Formula; Symmetry; System; Method; Remark; Result; expt.
Bi2Te3·4H2O; Cm, monoclinic; -; optB86b-vdW; -; formation energy from the elements -0.77 eV per atom; -
Ga2Ir6CoMn2Ge; Immm, orthorhombic; -; DFT-r2SCAN; -; formation energy from the elements -0.36 eV per atom; -
ordered CdTe0.75Se0.25; Pmm2, orthorhombic; -; r2SCAN+rVV10; -; formation energy from the elements -0.56 eV per atom; -
TiZr3Hf5; P-62m, hexagonal; -; DFT-r2SCAN; -; cell volume per atom 21.9 Å^3/atom; -
MnGeO4; Cmmm, orthorhombic; temperature: 300; Boltzmann equation in r2SCAN; without scattering by spins; "lattice thermal conductivity (κxx + κyy + κzz)/3 at 300 K in r2SCAN 45.7 W m⁻¹ K⁻¹; smallest eigenvalue of the κL tensor at 300 K (r2SCAN-BTE) 32.30 W m⁻¹ K⁻¹; max/min LTC anisotropy at 300 K (DFT-r2SCAN + BTE) 2.02"; -
Ag3Pt; Pm-3m, cubic; compare: mixture; DFT-PBEsol; -; DFT energy gap at the PBEsol level 0.00 eV; -
VNb3Al8Li4N16; P21, monoclinic; -; DFT-r2SCAN; -; formation energy from the elements -1.32 eV per atom; -
BP; R3m; start: r²SCAN; G0W0@r2SCAN; -; "min. Eg^dir (G0W0, r2SCAN start) 4.03 eV; difference between the direct and fundamental band gaps (G0W0 from r2SCAN) 1.88 eV"; BP (F-43m): smallest direct gap 4.25 eV (film, photo- and electroreflectance)